First-principles data

When Rb4Ga2S5 (P-1) is calculated with r2SCAN+rVV10, the electron mass (at 7° from the normal to the ab plane) is 0.32 m_e, the electron mass (at 7° from [1−10]) is 0.36 m_e and the electron mass (at 9° from [110]) is 0.41 m_e.

When Sc5TiIn6 (No. 71) is calculated with r2SCAN, the net moment is 0.00 μB/atom.

We ran r2SCAN+U on Mo2O2(PO4)(P2O7) (Cc) and found that its magnetisation is 0.042 T.

Measurements on RbAgSe4 (P212121) find a volume of 29.03 Å³/atom (diffraction). When RbAgSe4 (P212121) is calculated with r2SCAN+rVV10, the volume is 28.2 Å³/atom.

When Ca7Bi3O2 (No. 65) is calculated with r2SCAN+rVV10, the interband ε2 (0.5 eV) is 15, the interband ε2 (0.75 eV) is 11, the interband ε2 (1 eV) is 6.3, the interband ε2 (1.25 eV) is 2.2, the interband ε2 (1.5 eV) is 1.2 and the interband ε2 (2 eV) is 3.7.

When La2PtCu3As4 (No. 115) is calculated with r2SCAN, the resistivity times mean free path along worst axis is 54.9 ×10⁻¹⁶ Ω m².

We ran r2SCAN+rVV10 on Mn2VSe3 (P21/m) and found that its states at the Fermi level per eV per atom of its element (Mn 3d) is 0.21, its states at the Fermi level per eV per atom of its element (V 3d) is 0.69 and its states at the Fermi level per eV per atom of its element (Se 4p) is 0.11.

When Ca3Zn3Te2O12 (Ia-3d) is calculated with HSE06, the computed least direct gap is 4.23 eV, the computed band gap with spin-orbit coupling is 4.24 eV and the computed least direct gap with spin-orbit coupling is 4.24 eV.

When Sc2CoAl4Ge2 (No. 139) is calculated with r2SCAN, the electrons per atom (filled shells, Sc 3d) is 2.0, the band centre from the Fermi level (filled shells, Sc 3d) is -2.25 eV, the electrons per atom (filled shells, Co 3d) is 8.2, the band centre from the Fermi level (filled shells, Co 3d) is -2.17 eV, the electrons per atom (filled shells, Al 3p) is 2.1 and the band centre from the Fermi level (filled shells, Al 3p) is -4.28 eV.

We ran r2SCAN on TlSr2ScO5 (No. 46) and found that its hole mass (along c) is 0.68 m_e and its hole mass (along b) is 1.2 m_e.

When SrNi2PH (Cmcm) is calculated with r2SCAN, the volume is 13.3 Å³/atom.

We ran r2SCAN on Ba3MgSb2O9 (No. 164) and found that its bulk modulus is 135 GPa.

When K8Rh3O8 (No. 12) is calculated with r2SCAN, the states at the Fermi level per eV per atom of its element (Rh 4d) is 2.10 and the states at the Fermi level per eV per atom of its element (O 2p) is 0.69.

When Y4ScIr5 (No. 123) is calculated with r2SCAN, the states at the Fermi level per eV per atom of its element (Y 4d) is 0.14, the states at the Fermi level per eV per atom of its element (Sc 3d) is 0.14 and the states at the Fermi level per eV per atom of its element (Ir 5d) is 0.31.

We ran r2SCAN+rVV10 on In2Te5 (diindium pentatelluride) (No. 12) and found that its elastic constant (C11) is 27.4 GPa, its elastic constant (C12) is 10.4 GPa, its elastic constant (C13) is 10.9 GPa, its elastic constant (C22) is 61.2 GPa, its elastic constant (C23) is 15.7 GPa and its elastic constant (C33) is 32.2 GPa.

We ran r2SCAN+rVV10 on InHfS2 (P3m1) and found that its resistivity times mean free path along worst axis is 94.6 ×10⁻¹⁶ Ω m².

When Ba6PS4 (No. 63) is calculated with r2SCAN+rVV10, the states at the Fermi level per eV per atom of its element (Ba 5d) is 0.29, the states at the Fermi level per eV per atom of its element (P 3p) is 0.061 and the states at the Fermi level per eV per atom of its element (S 3p) is 0.017.

When Ca4SnTe5 (No. 139) is calculated with r2SCAN+rVV10, the bulk modulus is 43 GPa.

We ran r2SCAN+rVV10 on the 237Np Mössbauer spectrum of NpSe3 (No. 11) and found that its isomer shift against NpAl2 (Np) is 5 mm/s.

We ran r2SCAN shifted to the HSE06 gap on Rb4PoO4 (No. 2) and found that its onset of direct absorption at 1 per μm is 3.33 eV, its computed onset above band gap is 0.03 eV, its onset of direct absorption at 10 per μm is 3.44 eV, its direct absorption at 589 nm is 0.00 per μm and its efficiency of an ideal solar cell 0.5 μm thick by direct absorption is 2.1 %.

We ran r2SCAN+rVV10 on LaCuBi2 (No. 129) and found that its field gradient Vzz (La) is -0.48 ×10²¹ V/m², its field gradient's asymmetry (La) is 0.00, its quadrupole coupling size (La) is 2.40 MHz, its highest NQR line (La) is 0.515 MHz, its field gradient Vzz (Cu) is 0.07 ×10²¹ V/m² and its field gradient's asymmetry (Cu) is 0.00.

We ran HSE06 on LiBa5Nb4O15 (R-3m) and found that its computed band gap is 0.00 eV.

We ran r2SCAN on Cu8TeS5 (F-43m) and found that its nearest neighbours (Cu–S) is 2.25 Å and its nearest neighbours (Cu–Te) is 2.53 Å.

When Ca3CoIn3Sn2 (P-62m) is calculated with HSE06, the computed band gap is 0.00 eV.

When Ba2PO3N (Pnma) is calculated with r2SCAN, the mean Bader basin volume (Ba) is 23.4 Å³, the mean Bader basin volume (P) is 3.1 Å³, the mean Bader basin volume (O) is 15.1 Å³ and the mean Bader basin volume (N) is 17.2 Å³.

We ran r2SCAN on Nb3MoGa (No. 74) and found that its nearest neighbours (Nb–Ga) is 2.75 Å, its nearest neighbours (Nb–Mo) is 2.78 Å and its nearest neighbours (Nb–Nb) is 2.83 Å.

When AgAu7 (Fm-3m) is calculated with r2SCAN, the plasma frequency is 8.95 eV, the rms Fermi velocity is 14.2 ×10⁵ m/s and the resistivity times mean free path is 9.07 ×10⁻¹⁶ Ω m².

When CsNpSe2F (No. 11) is calculated with r2SCAN+rVV10, the volume is 31.6 Å³/atom.

We ran r2SCAN on Sc3HfZn4 (P4/mmm) and found that its absorption of a small sphere in water (400 to 700 nm) is 16 μm²/μm³ and its absorption of a small sphere in water (700 to 1350 nm) is 5.1 μm²/μm³.

When C26H18N4 (No. 2) is calculated with r2SCAN + spin-orbit coupling, the valence spin splitting is 0.00 meV, the valence spin splitting coefficient α is 0.00 eV Å, the conduction spin splitting is 0.00 meV and the conduction spin splitting coefficient α is 0.00 eV Å.

When Li2CrO3 (No. 15) is calculated with r2SCAN+U, the net moment is 0.00 μB/atom.

When LaFeO3 (lanthanum iron oxide) (No. 74) is calculated with r2SCAN+U, the hole mass (along a) is 0.53 m_e, the hole mass (along c) is 0.76 m_e and the hole mass (along b) is 12 m_e.